First-principles data

When ScCuSe2 (Pnma) is calculated with PET-OMat-S (machine-learned potential), the volume is 21 Å^3/atom.
As measured, unstrained SnCu (P63/mmc) has a volume of 19.33 Å³/atom (diffraction). When NiAs-type SnCu (P63/mmc) (+2.4% biaxial strain in the (10-10) plane) is calculated with PET-OMAD-S (machine-learned potential), the volume is 19 Å^3/atom.
When YZr3N4 (Pm-3m) is calculated with WC, the N(E) within ~0.2 eV of E_F is 0.282 states/eV per atom.
When TiS (P-6m2) is calculated with TM, the N(E) within ~0.2 eV of E_F is 0.165 states/eV per atom and the avg. Fermi velocity v_F is 2.301 10⁵ m/s.
When ordered Mg0.5Cd0.5O (R3m) is calculated with vdW-DF3-opt2 (remark: doubtful), the directionally averaged hole effective mass (harmonic mean) is 0.616 m0.
When BaCaMgAu2 (I-4m2) is calculated with PBEsol, the elastic stiffness coefficient c33 is 70.98 GPa, the elastic stiffness coefficient c44 is 10.10 GPa, the free-carrier plasma energy averaged over all directions is 3.900 eV, the intraband plasma energy for polarisation parallel to the basal plane is 3.863 eV, the intraband plasma energy for polarisation parallel to the c axis is 3.972 eV and the direction-averaged resistivity scaling figure of merit (ρ_0λ) is 16.72 10⁻¹⁶ Ω m².
We ran r2SCAN+D3(BJ)-ATM on BiGaO3 (Cm) (under 12 GPa) and found that its volume is 12 Å^3/atom.
When IrB (Pnma) is calculated with BEEF-vdW (remark: doubtful), the volume is 12 Å^3/atom.